Calculated properties

Crystal, Symmetry, Case, Theory, Remark, ΔHf [eV per atom], experiment
Pd7Gd2P4, #31, -, PBE+U, -, -0.85, -
BiNaO3, #161, initial space group R3c, r2SCAN meta-GGA, -, -1.23, -
ScGa2AlN4, P4mm, -, MACE-MPA-0 (machine-learned potential), -, -0.75, -
paraelectric NbLiO3, #167, -, DFT (PBEsol), doubtful: it includes the strain energy of another functional's geometry, -2.61, NbLiO3 (R3c): formation enthalpy = -1338 kJ/mol
SnAl2SrO6, #155, -, MACE-MPA-0+D3(BJ) (machine-learned potential), -, -2.66, -
cubic SnKI3, -, -, r2SCAN meta-GGA, -, -1.06, -
Ge5STe4, I4/mmm, -, vdW-DF-C09, -, -0.18, -
MgZnO2, Amm2, -, PBE+D3, doubtful: it includes the strain energy of another functional's geometry, -2.08, -
Mg3B2Se6, Pnnm, -, DFT (PBE), -, -0.67, -
GeCuPF, P4/mmm, -, DFT (PBEsol), -, -0.60, -
Si3GeSn2, Imm2, -, SevenNet-0 (machine-learned potential), doubtful: it relaxed to a cell whose proportions differ from the given one's by over 8%, 0.08, -
GeSb2SeTe3, #44, -, DFT (PBE), -, -0.07, -
Cu2PtCo, #10, -, DFT (PBE), -, -0.01, -
CuPt-ordered InGaSb2, R3m, -, DFT (PBE), -, -0.12, -
SnO, Cmce, started as Cmce (form 1), MACE-MPA-0 (machine-learned potential), doubtful: it includes the strain energy of another functional's geometry, -1.28, SnO (P4/nmm): formation enthalpy = -286.2 kJ/mol (298 K)
HfZrPb2O6, #99, -, RPBE, -, -2.38, -
chalcopyrite InLiSe2, -, -, DFT (PBEsol), -, -0.84, -
KSbO3, R-3, -, DFT (PBE), doubtful: it includes the strain energy of another functional's geometry, -1.37, -
Pr2CuS4, I4/mmm, -, DFT (PBEsol), -, -1.45, -
tetragonal perovskite TiPbO3, -, -, DFT-LDA, -, -2.59, "formation enthalpy = -1191 kJ/mol (single crystal, 298 K, Knudsen effusion mass spectrometry with DSC heat capacities)"
Au3Ni3Sn2, P-6m2, -, AM05, doubtful: it includes the strain energy of another functional's geometry, -0.03, -
MgSiO3, Imm2, started as Cm, DFT (PBEsol), -, -2.73, "MgSiO3 (Pbca): formation enthalpy = -1546 kJ/mol, or -3.204 eV/atom (298.15 K, critical evaluation of calorimetric and phase-equilibrium data)"
AgNaCl2, R-3m, -, DFT (PBE), -, -1.13, -
Ga2MnTi, #65, -, DFT (PBE), doubtful: it includes the strain energy of another functional's geometry, -0.26, -
KSbO2, #166, -, PW91, doubtful: it includes the strain energy of another functional's geometry, -1.25, -
NiPtCo, #156, -, DFT (PBE), doubtful: it includes the strain energy of another functional's geometry, 0.02, -
orthorhombic InLaO3, -, -, SevenNet-0+D3(BJ) (machine-learned potential), -, -2.64, -
CsAsBr4, #65, -, DFT (PBEsol), -, -0.95, -
LiH2N, #113, -, PBE+D3, doubtful: it includes the strain energy of another functional's geometry, -0.62, "LiH2N (tetragonal, I-4): formation enthalpy = -0.472 eV/atom (298 K)"
ScY3O6, #148, -, MACE-MPA-0 (machine-learned potential), -, -3.71, -
In4GaAlN6, P3m1, -, RPBE, doubtful: it includes the strain energy of another functional's geometry, -0.17, -
NiLiAs2O7, #4, -, PBE+U, -, -1.61, -